Calculated properties

At the PBEsol level, a neutral Au-on-Pd antisite (next to 4 Au, 6 Pd and 2 Sb) in Pd5Au2Sb (C2/m) (32-atom cell) shows an electronic density of states near the Fermi level (within about 0.4 eV) of 0.455 states/eV per atom.
According to r²SCAN, V$_{Sr}$ (q = 0) in SrZnSi (P6$_{3}$/mmc, hexagonal) (24-atom supercell) has an electronic density of states near the Fermi level (within about 0.4 eV) of 0.387 states/eV per atom.
According to r²SCAN, GeCr2VSe4S2 (P1) has an electronic density of states near the Fermi level (within about 0.4 eV) of 0.311 states/eV per atom, a spin polarisation near the Fermi level of 44.23 % and a largest on-site spin moment of 3.035 Bohr magnetons.
At the WC level, V$_{Ga}$ (q = 0) (site 1 of 3) in Sr$_{2}$ZnGa$_{4}$Al$_{3}$ (P$\bar{4}$m2, tetragonal) (30-atom supercell) shows an electronic density of states near the Fermi level (within about 0.4 eV) of 0.296 states/eV per atom.
At the optPBE-vdW level, S$_{Se}$ in CaLaSe$_{2}$ (I4$_{1}$/amd, tetragonal) (on 1 of 16 sublattice sites) shows an electronic density of states near the Fermi level (within about 0.4 eV) of 0.441 states/eV per atom.
At the HSE06 level, V$_{Al}$ (q = 0) in RuCoAl (F$\bar{4}$3m, cubic) (24-atom supercell) shows an electronic density of states near the Fermi level (within about 0.4 eV) of 0.415 states/eV per atom, a spin polarisation near the Fermi level of -44.28 %, a M$_{tot}$ per cell of 26.9 Bohr magnetons and a largest on-site spin moment of 2.348 Bohr magnetons.
According to HSE06, H$_{i}$ (q = 0) in Ca$_{2}$La$_{3}$Sn$_{3}$ (P6$_{3}$/mcm, hexagonal) (32-atom supercell) has an electronic density of states near the Fermi level (within about 0.4 eV) of 0.321 states/eV per atom.
According to r²SCAN, Ag$_{Ni}$ (site 4 of 5) in CoPd$_{2}$Ni$_{5}$ (R3m, rhombohedral) (5% Ag-doped) has an electronic density of states near the Fermi level (within about 0.4 eV) of 1.050 states/eV per atom, a spin polarisation near the Fermi level of -73.56 %, a M$_{tot}$ per cell of 23.78 Bohr magnetons and a largest on-site spin moment of 2.016 Bohr magnetons.
At the r²SCAN level, Y6AuAg5 (P2/m) shows an electronic density of states near the Fermi level (within about 0.4 eV) of 0.644 states/eV per atom.
According to HLE17, Ta$_{Zr}$ in ZrV$_{2}$Ga$_{4}$ (I4/mmm, tetragonal) (on 1 of 4 sublattice sites) has an electronic density of states near the Fermi level (within about 0.4 eV) of 0.571 states/eV per atom.
According to PBEsol, Hf8Co4Sn3Sb (Cm) has an electronic density of states near the Fermi level (within about 0.4 eV) of 0.775 states/eV per atom and an alloy formation enthalpy from the P21/m parent compounds Hf$_{2}$CoSn and Hf$_{2}$CoSb of 1.350 meV/atom.
According to BEEF-vdW, MoN (P63/mmc) has an electronic density of states near the Fermi level (within about 0.4 eV) of 0.464 states/eV per atom.
According to r²SCAN+SOC, a neutral Ti-on-Ru antisite in Ti2RuPt5 (Pbam) (32-atom cell) has an electronic density of states near the Fermi level (within about 0.4 eV) of 0.542 states/eV per atom.
At the LDA level, a neutral Ga-on-Al antisite in Ga2Al (P4/mmm) (54-atom cell) shows an electronic density of states near the Fermi level (within about 0.4 eV) of 0.379 states/eV per atom.
At the PBEsol level, Cd$_{Sb}$ in Hf$_{2}$Sb (I4/mmm, tetragonal) (on 1 of 16 sublattice sites) shows an electronic density of states near the Fermi level (within about 0.4 eV) of 0.723 states/eV per atom.
According to r²SCAN+SOC, La$_{8}$IrPt$_{5}$ (I$\bar{4}$, tetragonal) has an electronic density of states near the Fermi level (within about 0.4 eV) of 0.819 states/eV per atom.
According to PBEsol, Vac$_{Hf}$ (q = 0) in HfNb$_{2}$VC$_{4}$ (I4/mmm, tetragonal) (32-atom supercell) has an electronic density of states near the Fermi level (within about 0.4 eV) of 0.354 states/eV per atom.
At the r²SCAN+rVV10 level, ZrRuPdGa (I$\bar{4}$m2, tetragonal) shows an electronic density of states near the Fermi level (within about 0.4 eV) of 0.314 states/eV per atom.
According to HSE06, V$_{Al}$ (q = 0) in LaAl$_{2}$Si$_{2}$ (I4/mmm, tetragonal) (45-atom supercell) has an electronic density of states near the Fermi level (within about 0.4 eV) of 0.363 states/eV per atom.
At the r²SCAN level, Mg$_{Si}$ in fluorite-type CoSi$_{2}$ (on 1 of 16 sublattice sites) shows an electronic density of states near the Fermi level (within about 0.4 eV) of 0.407 states/eV per atom.
According to MS-B86bl, MgRh$_{3}$In$_{2}$ (P$\bar{3}$m1, trigonal) has an electronic density of states near the Fermi level (within about 0.4 eV) of 0.292 states/eV per atom.
According to HSE06, Ti3Hf2C2N3 (Imm2) has an electronic density of states near the Fermi level (within about 0.4 eV) of 0.280 states/eV per atom.
At the HSE06 level, Cr substituting for Nb (site 1 of 3) in Nb3MoAl2C2 (P3m1) (1 in 12) shows an electronic density of states near the Fermi level (within about 0.4 eV) of 0.315 states/eV per atom.
In the lab, FeWO4 (P2/c) shows an ordered moment of 4.75 μB (for Fe, at 30 K, by neutron diffraction, on a powder). According to BEEF-vdW, ferberite (FeWO$_{4}$) has an electronic density of states near the Fermi level (within about 0.4 eV) of 0.455 states/eV per atom, a spin polarisation near the Fermi level of -99.92 % and a largest on-site spin moment of 3.585 Bohr magnetons.
According to PBEsol, S$_{Se}$ in ordered InTe$_{0.5}$Se$_{0.5}$ (R$\bar{3}$m, rhombohedral) (on 1 of 7 sublattice sites) has an electronic density of states near the Fermi level (within about 0.4 eV) of 0.466 states/eV per atom.
According to MGGAC, TaMo$_{2}$WS$_{8}$ (Imm2, orthorhombic) has an electronic density of states near the Fermi level (within about 0.4 eV) of 0.221 states/eV per atom.
According to r²SCAN, N substituting for S in AuAg2S2 (I4/mmm) (1 in 10) has an electronic density of states near the Fermi level (within about 0.4 eV) of 0.253 states/eV per atom.
At the rev-vdW-DF2 level, a neutral La vacancy in CaLa2Zn (P4/mmm) (32-atom cell) shows an electronic density of states near the Fermi level (within about 0.4 eV) of 1.175 states/eV per atom.
At the BEEF-vdW level, W$_{Mo}$ (next to 8 Ta) in Ta$_{5}$Mo$_{4}$ (P$\bar{3}$m1, trigonal) (on 1 of 16 sublattice sites) shows an electronic density of states near the Fermi level (within about 0.4 eV) of 0.824 states/eV per atom.
According to PBEsol, Hf$_{2}$MoGa$_{5}$ (I4/mmm, tetragonal) has an electronic density of states near the Fermi level (within about 0.4 eV) of 0.495 states/eV per atom.
At the PBEsol level, Hf$_{3}$FeCo$_{2}$ (P$\bar{3}$m1, trigonal) shows an electronic density of states near the Fermi level (within about 0.4 eV) of 0.766 states/eV per atom, a spin polarisation near the Fermi level of 11.66 % and a largest on-site spin moment of 0.887 Bohr magnetons.
At the BEEF-vdW level, P$_{N}$ (site 3 of 3) in Ti$_{5}$NbC$_{3}$N$_{3}$ (P3m1, trigonal) (on 1 of 12 sublattice sites) shows an electronic density of states near the Fermi level (within about 0.4 eV) of 0.355 states/eV per atom.